Calculated properties

Formula; Space group; System; expt.; Method; Remark; Result
ZrSb2; I4/mcm; -; -; GGA-PBEsol; -; heat of formation -0.61 eV atom⁻¹
Pt2IBr3; P1; -; -; PET-OMat-S (machine-learned potential); -; heat of formation -0.35 eV atom⁻¹
Cu3AsS4; Pmn21; -; smallest direct gap = 1.44 eV (optical and photocurrent spectra); HSE12s; -; theoretical smallest valence-to-conduction band gap at the same k-point 1.677 eV
L12 TiPd3; -; -1.5% uniaxial strain along [111]; -; GGA-PBEsol; without LO-TO splitting; ω_max(Γ) 229 cm-1